Crystal  Space group  Case  Functional  Remark  Result  experimental value
cubic AlP(110)  -  9.7 Å film  PBEsol  -  ionization potential (IP) 5.7 eV  -
anti-rutile Ti2N  -  -  PBE  -  heat of formation -1.4 eV atom⁻¹  formation enthalpy -397.4 kJ/mol, or -1.373 eV/atom (handbook value quoted as experimental)
WTe2  #31  -  r²SCAN+D3(BJ)  -  a-axis lattice constant 3.502 Å; b 6.273 Å; c 14.24 Å; mass density 9.323 g/cc; mean nearest-neighbor separation 2.743 Å; average interlayer spacing 7.119 Å  a = 3.496, b = 6.282, c = 14.073 Å (orthorhombic Td, earlier experimental lattice parameter, on the paper's own axes), density 9.51 g/cm³ (orthorhombic)
WTaS4  #51  -  optB88-vdW  doubtful: it includes the strain energy of another functional's geometry  heat of formation -1.2 eV atom⁻¹  -